Computed values

| Compound | Space group | Case | measured | Method | Remark | Result |
|---|---|---|---|---|---|---|
| Ca2In4S5O3 | Cm | - | - | SevenNet-0+D3(BJ) (machine-learned potential) | - | elastic Debye temperature 296.9 K |
| Mn2Pd3Cu | P4/mmm | - | - | PBEsol+SOC | - | density of states within about 0.4 eV of the Fermi level 0.469 states/eV per atom; largest spin moment on one atom 3.618 μB; largest orbital moment on one atom, in size 0.012 μB |
| InS | R$\bar{3}$m, No. 166 | biaxial ε$_∥$ = -3%, (0001) plane | - | PET-OMAD-S+D3(BJ) (machine-learned potential) | - | energy relative to the unstrained cell 15.15 meV/atom; mean in-plane stress, positive in tension -3.479 GPa |
| GePTe$_3$ | R$\bar{3}$, No. 148 | - | - | r2SCAN+D3(BJ) | doubtful: it relaxed to a cell whose proportions differ from the given one's by over 8% | calculated smallest direct gap 0.702 eV |
| LiIn$_2$SbS$_2$ | I$\bar{4}$m2, No. 119 | same cell size and shape as LiIn$_2$AsS$_2$ | - | r2SCAN | - | mean distance to the nearest neighbour 2.468 Å; mean distance from the Sb site to its 4 nearest neighbours 2.719 Å |
| Sr$_2$MgAlIn$_2$ | P1, No. 1 | - | - | r2SCAN | - | lattice constant a 4.945 Å; lattice constant b 6.376 Å; lattice constant c 6.463 Å; density 4.367 g/cm³; mean distance to the nearest neighbour 3.052 Å; mean distance from Mg to its 4 nearest neighbours 2.980 Å |
| ordered NaCl$_{0.5}$I$_{0.5}$ | I$\bar{4}$2d, No. 122 | - | - | r2SCAN | - | density 2.396 g/cm³; mean distance to the nearest neighbour 2.781 Å; lattice constant a 6.731 Å; lattice constant c 12.75 Å; mean distance from Na to its 2 nearest neighbours 2.685 Å |
| ordered Sn$_{0.4}$Si$_{0.6}$ | Imm2, No. 44 | - | - | PBEsol | without LO-TO splitting | top optical phonon 434 cm-1 |
| MgHf3N | Pm-3m | - | - | mBEEF | - | volume 17.2 Å³/atom |
| Ba$_2$Ag$_5$BiSe$_3$S$_3$ | Cm, No. 8 | - | - | r2SCAN+D3(BJ)-ATM | - | mean electronic relative permittivity 8.184; long-wavelength refractive index (mean over directions) 2.861 |
| MnCo2In | Fm-3m | - | - | PBEsol | - | bulk modulus 181 GPa |
| BaPtGa | P6$_3$/mmc, No. 194 | - | - | r2SCAN | - | volume 26.8 Å³/atom |
| TiSnSSe3 | P3m1 | at 1.5 GPa | - | LDA | - | calculated band gap 0.00 eV |
| MgIn$_2$PbCl$_6$ | R3, No. 146 | - | - | r2SCAN | - | mean electron mass 0.98 m_e |
| ordered Mg$_{0.75}$Cd$_{0.25}$ZnZr | I4mm, No. 107 | - | - | AM05 | - | density of states within about 0.4 eV of the Fermi level 0.577 states/eV per atom |
| ZnSiAs2 | R3m | -1% biaxial strain in the (11-20) plane | - | PET-MAD-S 1.6 (machine-learned potential) | without LO-TO splitting | top optical phonon 458 cm-1 |
| Cs$_2$TlCl$_5$ | I4mm, No. 107 | - | - | r2SCAN | - | static permittivity 6.7 |
| Hg$_2$ZnSeTe$_2$ | Imm2, No. 44 | - | - | SG4 | without LO-TO splitting | top optical phonon 180 cm-1 |
| TiN | P$\bar{6}$m2, No. 187 | - | - | r2SCAN | without LO-TO splitting | top optical phonon 485 cm-1 |
| CuCo3Pt2 | P2/m | - | - | EAM (force field) | - | lowest optical phonon at the zone centre (negative if imaginary) 60.48 cm⁻¹ |
| YSeCl | F$\bar{4}$3m, No. 216 | - | - | SevenNet-0+D3(BJ) (machine-learned potential) | - | volume 24.8 Å³/atom |
| CaCuGe | P$\bar{6}$m2, No. 187 | - | CaCuGe (Pna21): volume 19.46 Å³/atom (diffraction) | mBEEF | doubtful: it relaxed to a cell whose proportions differ from the given one's by over 8% | volume 20.6 Å³/atom |
| Pt$_3$Au$_2$Cu | P$\bar{3}$m1, No. 164 | under uniaxial strain of -1.5% in the [1$\bar{1}$00] direction | - | MN15-L | - | density of states within about 0.2 eV of the Fermi level 0.449 states/eV per atom |
| Ba3La | P-6m2 | - | - | r2SCAN | - | volume 54.8 Å³/atom |